Calculated properties

rev-vdW-DF2 gives L12 Ni₃Al an elastic constant C33 of 256 GPa, an elastic constant C44 of 132 GPa and an elastic constant C66 of 132 GPa. Experiment gives it a C44 of 125.1 GPa (single crystal, 300 K).
DFT (PBEsol) gives YCrO4 (space group I41/amd) an elastic constant C33 of 311 GPa, an elastic constant C44 of 45.8 GPa and an elastic constant C66 of 14.4 GPa.
RPBE gives c-BN an elastic constant C33 of 758 GPa, an elastic constant C44 of 428 GPa and an elastic constant C66 of 428 GPa. In experiments on BN (F-43m), the C44 is 480 GPa (cubic).
RPBE gives Zr₂InC MAX phase an elastic constant C33 of 204 GPa, an elastic constant C44 of 69.3 GPa and an elastic constant C66 of 91.1 GPa.
BLYP gives InVO4 (space group Cmcm) an elastic constant C33 of 124 GPa, an elastic constant C44 of 42.0 GPa and an elastic constant C66 of 34.1 GPa.
MS2 predicts that rock-salt TbN has an elastic constant C33 of 350 GPa, an elastic constant C44 of 124 GPa and an elastic constant C66 of 124 GPa.
vdW-DF3-opt2 gives perovskite KNiF₃ (space group Pm3̄m, no. 221) an elastic constant C33 of 162 GPa, an elastic constant C44 of 35.4 GPa and an elastic constant C66 of 35.4 GPa.
r2SCAN+D3 gives Al1 As1 an elastic constant C33 of 119 GPa, an elastic constant C44 of 58.9 GPa and an elastic constant C66 of 58.9 GPa. Measurements on it find a C44 of 57 GPa (zincblende, 298 K).
revPBE gives B3 AlP an elastic constant C33 of 123 GPa, an elastic constant C44 of 60.0 GPa and an elastic constant C66 of 60.0 GPa.
rVV10 gives Li2 O1 (space group Fm3̄m, no. 225) an elastic constant C33 of 206 GPa, an elastic constant C44 of 58.5 GPa and an elastic constant C66 of 58.5 GPa. When Li2 O1 (Fm-3m) is measured, the C44 is 59 GPa (300 K, inelastic neutron scattering).
r2SCAN+D4 gives B6 Ca1 (space group Pm3̄m, no. 221) an elastic constant C33 of 461 GPa, an elastic constant C44 of 46.3 GPa and an elastic constant C66 of 46.3 GPa.
B3LYP gives chalcopyrite ZnGeP₂ an elastic constant C33 of 123 GPa, an elastic constant C44 of 66.6 GPa and an elastic constant C66 of 64.7 GPa.